crystal  space group  observed  functional  K$_{0}$ [GPa]
Zn$_{2}$SiS$_{4}$  C222$_{1}$  -  DFT-r2SCAN  44
FeMn$_{4}$Sb$_{4}$  C2/m  -  DFT-r2SCAN  45
Nb$_{2}$Ta$_{7}$NaC$_{9}$  P2/m  -  DFT-r2SCAN  265
NdAgO2  R-3m  -  DFT-r2SCAN  106
Zr2Te  P4/nmm  -  r²SCAN+rVV10  63
CoCaBaN$_{2}$  C2/m  -  DFT-r2SCAN  58
RbNaLi6Si8O20  P2/m  -  r²SCAN+rVV10  53
Zr5AgIn2  I4/mcm  -  DFT-r2SCAN  104
Ga$_{3}$ZnON$_{3}$  P1  -  r²SCAN+rVV10  184
Al$_{6}$Mg$_{8}$Sr$_{2}$KCsSi$_{2}$N$_{16}$  P2/m  -  DFT-r2SCAN  122
Hf$_{4}$ZnCdN$_{3}$  P3m1  -  DFT-r2SCAN  161
SnHgCu$_{2}$Se$_{3}$S  Cm  -  DFT-r2SCAN  62
(NH4)2Cd4ClF9  P21/m  -  DFT-r2SCAN  59
SnZnCo$_{4}$Mg$_{3}$Ge$_{3}$  P4/nmm  -  DFT-r2SCAN  96
Ni$_{3}$GeV$_{4}$O$_{16}$  P2/m  -  r²SCAN+U  101
Na7Be8MnSiO4(AsO4)7  I-4  -  DFT-r2SCAN  71
Cu$_{3}$MnSb$_{2}$  P4mm  -  DFT-r2SCAN  85
ZnSrKSiC$_{6}$  P$\bar{6}$m2  -  DFT-r2SCAN  88
Ga$_{2}$AgTi$_{7}$  P4/mmm  -  DFT-PBEsol  126
Ni$_{12}$TaGe$_{3}$  P4/mmm  -  DFT-PBEsol  224
CaTe  F$\bar{4}$3m  CaTe (Fm-3m): bulk modulus = 42 GPa (powder)  DFT-r2SCAN  27
EuCuSnGe24Si32P5  P1  -  DFT-r2SCAN  79
Rh3CuH  P-3m1  -  DFT-r2SCAN  230
VO$_{2}$Cl  P4/n  -  r²SCAN+rVV10  38
ZnY$_{2}$  Pnma  -  DFT-r2SCAN  54
CdAgCsS$_{2}$  Cccm  -  r²SCAN+rVV10  26
Na$_{16}$Li$_{4}$H$_{2}$(CH$_{3}$)(CN$_{2}$)$_{8}$(NH$_{2}$)  P1  -  r²SCAN+rVV10  36
Sn$_{2}$Cd$_{2}$Li$_{4}$SeS$_{7}$  P1  -  r²SCAN+rVV10  28
Zr$_{2}$SrN$_{3}$  P$\bar{3}$m1  -  DFT-r2SCAN  189
Hf4Co7Si4  P-43m  -  DFT-r2SCAN  194
LiMg$_{7}$GeV$_{15}$O$_{32}$  P1  -  r²SCAN+U  169
Ga$_{3}$NiYCa$_{2}$  Imm2  -  DFT-PBEsol  51